Computed values

- NiIn2S4 (Fd-3m): PET-OMat-S (machine-learned potential) shear modulus (Hill average) 18.41 GPa, Young's modulus (Hill average) 50.70 GPa, elastic constant C11 101.3 GPa, elastic constant C12 52.45 GPa, elastic constant C44 15.22 GPa, Poisson's ratio (Hill average) 0.377
- NaLaZr₂O₆ (Amm2): PBE volume 14.3 Å³ per atom
- ordered Sn₀.₅Si₀.₅O₂ (F-43m): rigid-ion Morse (force field) shear modulus (Hill average) 23.36 GPa, Young's modulus (Hill average) 64.89 GPa, elastic constant C11 113.3 GPa, elastic constant C12 89.58 GPa, elastic constant C44 36.68 GPa
- PdCo (R-3m): revTPSS (remark: not the ground state) volume 12.8 Å³ per atom
- TiSnS₂Se₂ (P2/m), -1% biaxial strain in the (100) plane: PBE+D3(BJ) calculated band gap 0.00 eV
- NiMo (P-6m2): PBEsol mean Fermi velocity 4.489 10⁵ m/s
- SiSe₂ (Ibam), -3.6% uniaxial strain along [001]: PBE+D3(BJ) mean electron effective mass 0.58 electron masses
- CuYCl₄ (P2/m): PBE+D3(BJ) (remark: without LO-TO splitting) highest zone-center phonon frequency 274 cm⁻¹
- Al6Se7 (P21/m): PBEsol density 4.426 g/cm³, mean distance to the nearest neighbour 2.528 Å, lattice constant a 8.721 Å, lattice constant b 3.787 Å, lattice constant c 16.50 Å, β of the conventional cell 100.3 °
- Na₃TlNi₄F₁₂ (Amm2): PBE+U largest spin moment on one atom 1.830 μB
- Ru (Fm-3m): RPBE bulk modulus 292 GPa [experimental value: Ru (hexagonal, P63/mmc): bulk modulus = 321 GPa]
- Ge₃Si₂C (Cm): GFN1-xTB (tight binding) density of states within about 0.4 eV of the Fermi level 0.119 states/eV per atom
- Sc₅InN₆ (C2/m): PBE hole mass (harmonic mean over directions) 0.525 m_e
- Dy₂Fe₅Ge₈ (P-3m1): PBE volume 15.7 Å³ per atom
- TiPBr (P-6m2), +1.5% biaxial strain in the (0001) plane: vdW-DF2 energy relative to the unstrained cell 4.570 meV/atom, mean in-plane stress, positive in tension 1.838 GPa
- Mn2SeTe (R3m), on the lattice of Zn2SeTe: PBE net magnetic moment 2.39 μB per atom
- ZnTiO₃ (Pna2₁), +3% biaxial strain in the (001) plane: r²SCAN lowest optical phonon at the zone centre (negative if imaginary) 68.38 cm⁻¹
- AlSb (R-3m): LDA volume 21.8 Å³ per atom [experimental value: AlSb (F-43m): volume = 28.86 Å³/atom (diffraction)]
- BaSrTi2O6 (Pm): PBE calculated band gap 1.98 eV [experimental value: Ba0.5Sr0.5TiO3 (alloy, Pm-3m): optical gap = 3.96 eV (film)]
- Ba₂La₂Cr₄O₁₁ (Cmmm): r²SCAN largest spin moment on one atom 2.790 μB
- YGa₂AlN₄ (Cm): PET-MAD-S 1.6 (machine-learned potential) volume 12.7 Å³ per atom
- InGaSe2, sheet: r²SCAN calculated band gap 1.93 eV
- Sr2MnS4 (I4/mmm): PBEsol volume 21.7 Å³ per atom
- BaAl₂SnO₆ (P4/mmm): PBEsol (remark: doubtful: it includes the strain energy of another functional's geometry) formation energy -2.33 eV per atom
- CdMnTi₂O₆ (R3), +2.4% shear strain between [11-20] and [0001]: PBE largest spin moment on one atom 3.995 μB, energy relative to the unstrained cell 0.772 meV/atom, shear stress 0.891 GPa
- LiNbO3 (P4mm): MACE-MPA-0 (machine-learned potential) volume 13.4 Å³ per atom [experimental value: LiNbO3 (R3c): volume = 10.62 Å³/atom (diffraction)]
- Ga (Cmce), +3.6% biaxial strain in the (100) plane: PBE density of states within about 0.2 eV of the Fermi level 0.246 states/eV per atom, energy relative to the unstrained cell 9.943 meV/atom, mean in-plane stress, positive in tension 2.054 GPa
- CaCd₂As₂ (P-3m1): PBEsol+D3 lowest optical phonon at the zone centre (negative if imaginary) 69.69 cm⁻¹
- BaSnO₂S (P4/mmm), at 2.5 GPa: r²SCAN calculated band gap 0.00 eV
- ordered W₀.₅Mo₀.₅O₃ (P2₁), +3% uniaxial strain along [100], other dimensions held: PBEsol mean distance to the nearest neighbour 1.791 Å, shortest distance from O to its first shell of neighbours 1.724 Å, longest distance from O to its first shell of neighbours 2.020 Å
- HfZrTiN3 (P3m1), +1.6% biaxial strain in the (0001) plane: r²SCAN strain normal to the (0001) plane -1.188 %
- Mg₃F₂Br₄ (I4/mmm), +2.4% biaxial strain in the (001) plane: PBEsol volume 26.2 Å³ per atom